Simulation summary

tetragonal La1 Pd6 Zr1 in P4/mmm, tetragonal, ε_[100] = -0.75%, uniaxial | r2SCAN | lattice parameter c: 8.246 Å | density: 10.47 g/cm^3 | mean NN distance: 2.824 Å | distance from zirconium to the closest atom in its first coordination shell: 2.800 Å | maximum first-shell Zr–neighbour separation r_max: 2.890 Å | ⟨ε⊥⟩: 0.247 %
orthorhombic Cu7 Pd2 Sn3 in Imm2, orthorhombic | PBEsol | atomic volume: 14.2 Å^3/atom
rhombohedral Cd1 Te2 Zn1 in R3m, rhombohedral, (0001)-plane biaxial strain: -3%, cell clamped out of plane | vdW-DF-cx+U | strain energy Es: 18.32 meV/atom | mean in-plane stress σ∥ (positive = tensile): -3.347 GPa
monoclinic Ag1 Cu2 La8 in C2/m, monoclinic | r2SCAN | lattice parameter along the a axis: 18.88 Å | unit cell dimension b: 5.283 Å | lattice parameter c: 7.130 Å | density: 6.617 g/cm^3 | mean NN distance: 2.968 Å | conventional unit-cell parameter β: 108.1 deg
Si in P42/mnm | LDA | atomic volume: 22.7 Å^3/atom; vs measured: Si (Fd-3m): volume = 20.02 Å³/atom (diffraction)
monoclinic Ag1 Cd1 S2 Tl1 in P2/c, monoclinic | r2SCAN | directionally averaged hole effective mass (harmonic mean): 0.944 mₑ | modulus of rigidity (Hill average): 7.81 GPa | E_Hill: 21.31 GPa | isotropic Poisson ratio (VRH): 0.364 | polycrystalline P-wave velocity: 2.429 km s⁻¹
Y2Cu4As5 in I4/mmm | r2SCAN | lattice parameter along the a axis: 3.932 Å | lattice parameter c: 25.27 Å | density: 6.855 g/cm^3 | mean NN distance: 2.604 Å | distance from arsenic to the closest atom in its first coordination shell: 2.434 Å | maximum first-shell As–neighbour separation r_max: 3.032 Å
trigonal Au2 Cu7 in P3̄1m, trigonal | rMS-RPBEl (remark: doubtful: it includes the strain energy of another functional's geometry) | formation energy per atom: 0.00 eV atom⁻¹
monoclinic Li2 Pb2 Se3 in C2/m, monoclinic, with the lattice vectors of Li₂Sn₂Se₃ | sX-LDA | computed lowest direct bandgap: 0.968 eV
LuBiO2 in R-3m, +1.5% uniaxial strain along [0001] | HSE06 | computed band gap: 0.00 eV
CuBS2 in P21, -0.75% uniaxial strain along [001] | mBJ (remark: doubtful) | average electron effective mass: 1.87 mₑ
Ga2STe2 in Imm2, +1.5% biaxial strain in the (100) plane | PET-OMAD-S+D3(BJ) (machine-learned potential) | atomic volume: 26.6 Å^3/atom
monoclinic Ag2 Se2 Si1 Te2 Zn1 in C2, monoclinic, ε_[100] = -2%, uniaxial | r2SCAN (remark: doubtful) | directionally averaged hole effective mass (harmonic mean): 0.288 mₑ
Cd2SnCuS4 in Imm2 | LDA | density of states N(E) averaged over approximately EF ± 0.2 eV: 0.329 states/eV per atom
orthorhombic Ge1 Hf3 Si1 Ta1 in Aem2, orthorhombic | PET-OMat-S (machine-learned potential) | polycrystalline transverse sound velocity: 2.819 km s⁻¹ | Debye characteristic temperature from elastic data: 352.3 K
triclinic C10 Hg1 Mn2 O10 in P1̄, triclinic, at a pressure of 1.5 GPa | optPBE-vdW | average electron effective mass: 3.79 mₑ